Simulation summary

Formula, Symmetry, Case, Method, Remark, Result, measured
(11-20)-oriented ordered InAs0.75Sb0.25 surface, #156, 8.9 Å film, PET-OMat-S+D3(BJ) (machine-learned potential), -, surface energy per unit area 0.5 J/m2, -
(001)-oriented K1 Na1 Te1 surface, #62, 18.7 Å film, PBE+D4, doubtful: it includes the strain energy of another functional's geometry, surface energy per unit area 0.3 J/m2, -
Bi1 Sb5 Se3 Te6, #1, "Si_{Sb} (site 5 of 5), 1 in 10", r²SCAN+rVV10, -, a 4.191 Å; length of lattice vector b 11.06 Å; lattice constant c 11.25 Å; average nearest-neighbor distance at the 6-coordinate dopant site 2.774 Å; ΔV/V (per-atom volumes) -1.908 %, -
(010)-oriented O4 Ru1 Ti1 surface, #65, 13.3 Å film, WC, doubtful, work function 5.8 eV, -
Cu1 O2 Sn1, #99, "freestanding sheet, 3 layers", DFT-LDA, doubtful, work function 5.6 eV, -
C5 Mo6, #12, -, GGA-PBEsol, -, a 5.304 Å; length of lattice vector b 9.221 Å; lattice constant c 5.274 Å; calculated density 8.691 g/cm³; ⟨d_NN⟩ 2.074 Å; β (conventional cell) 109.7 deg, -
Co1 Ni2 Ru1 Si8, #10, "Cu_{Ni} (site 2 of 2), 1 in 4", DFT-LDA, doubtful: it includes the strain energy of another functional's geometry, substitution energy 1.7 eV, -
(110)-oriented rock-salt lead selenide surface, -, 8.7 Å film, GGA-PBEsol, -, E_vac − E_CBM 3.7 eV, PbSe (Fm-3m): electron affinity 4.2 eV
Pt1 S2 Se2 Sn1, #156, "Bi_{Se} (site 1 of 2), 1 in 8", rev-vdW-DF2, -, calculated energy gap between occupied and unoccupied states 0.000 eV, -
(001)-oriented ordered Si0.5Ge0.5 surface, #12, "13.4 Å film, hydrogen-capped", r²SCAN, doubtful: it includes the strain energy of another functional's geometry, surface formation energy with respect to the bulk and H2 molecules 0.365 J/m2, -
InGaN2, P3m1, "(11-20) surface, 5.0 Å film", HSE06@PBE, -, calculated E_g 1.6 eV, "In0.5Ga0.5N (alloy, wurtzite, P63mc): band gap 1.75 eV (film, 295 K, optical absorption)"
(100)-oriented Au3 Bi1 surface, #59, 11.6 Å film, GGA-PBE, -, work function 4.6 eV, -
ordered In0.5Al0.5N, #166, "Vac_{In}⁰, under -0.5% of biaxial strain in the (0001) plane (on the ordered crystal's own axes), 28-atom cell, from the pure elements", GGA-PBEsol, doubtful, formation energy 3.3 eV, -
indium monotelluride (InTe), #160, "freestanding sheet, 2 layers", HSE06@PBE, -, calculated minimum direct band gap 1.550 eV, "InTe (P63/mmc): band gap 2.1 eV (film, 1 layer, scanning tunnelling spectroscopy)"
Mo1 N2 Nb1, #44, "S_{N} (next to 4 Mo and 2 Nb), 25% S", r²SCAN, -, "near-Fermi-level density of states (DOS, window half-width ≈ 0.4 eV) 0.235 states/eV per atom", -
(11-20)-oriented hexagonal gallium nitride surface, -, 14.3 Å film, GGA-PBEsol, -, surface energy per unit area 1.9 J/m2, -
HfSnO4, P21/c, "(001) surface, 8.0 Å film", GGA-PBEsol, -, surface energy per unit area 1.5 J/m2, -
2H-gallium(II) sulfide, -, -, GGA-PBE, -, calculated E_g 1.6 eV, band gap 2.5 eV
(11-20)-oriented Co1 Fe1 surface, #166, 6.2 Å film, PET-OMat-S (machine-learned potential), -, surface energy per unit area 2.5 J/m2, -
Al2 As1 Ga3 Sb4, #8, -, PET-OMAD-S (machine-learned potential), -, Voigt–Reuss–Hill shear modulus 28.88 GPa; aggregate Young's modulus Y (VRH) 73.02 GPa, -
Nb1 S3 Se1 W1, -, freestanding sheet, DFT-LDA, -, "near-Fermi-level density of states (DOS, window half-width ≈ 0.4 eV) 0.434 states/eV per atom", -
InGaBAs3, P3m1, -, r²SCAN, -, "near-Fermi-level density of states (DOS, window half-width ≈ 0.4 eV) 0.041 states/eV per atom", -
Ag1 Cl6 Li5, #164, "Se_{Cl} (site 2 of 3), 1 in 24", r²SCAN, -, calculated max. energy gap near E_F 3.273 eV; calculated energy gap between occupied and unoccupied states 0.000 eV, -
ordered Cd0.5Zn0.5Cl2, #12, -, PET-OMAD-S+D3(BJ) (machine-learned potential), -, lowest Γ-point phonon frequency excluding acoustic modes (imaginary reported as negative) 58.21 cm⁻¹, -
FeB-type TiSi, Pnma, "(001) surface, 10.0 Å film", WC, -, work function 4.1 eV, -
TiW3C2N2, P3m1, "B substituting for C (next to 6 W), 1 in 8", GGA-PBE, doubtful: it includes the strain energy of another functional's geometry, substitution energy -0.4 eV, -
(10-10)-oriented Mg2 S3 Sn1 surface, #164, 16.4 Å film, HSE06@PBE, -, calculated minimum direct band gap 1.465 eV, -
C49 hafnium digermanide, -, "Vac_{Hf}⁰, 30-atom cell", TPSS, -, "near-Fermi-level density of states (DOS, window half-width ≈ 0.4 eV) 0.269 states/eV per atom", -
MnFe3Ni4, I4/mmm, "Cr substituting for Fe (next to 4 Fe and 8 Ni), 16.7% Cr", r²SCAN, -, "near-Fermi-level density of states (DOS, window half-width ≈ 0.4 eV) 0.864 states/eV per atom; spin polarization near the Fermi level -23.99 %; total spin moment per cell 27.5 Bohr magnetons; largest local magnetic moment (spin contribution) 3.574 Bohr magnetons", -
Au3Cu, Pm-3m, "neutral Cu vacancy, 32-atom cell", r²SCAN, -, "near-Fermi-level density of states (DOS, window half-width ≈ 0.4 eV) 0.266 states/eV per atom", -
selenium (Se), #152, "I_{Se}, 1 in 27", PBEsol+D3(BJ), doubtful: it includes the strain energy of another functional's geometry, substitution energy 0.4 eV, -
(001)-oriented Ag1 Au4 surface, #71, 7.4 Å film, GGA-PBE, -, ⟨d_NN⟩ 2.841 Å; geometric slab thickness excluding atomic radii 5.655 Å; separation of the closest pair of atoms 2.828 Å, -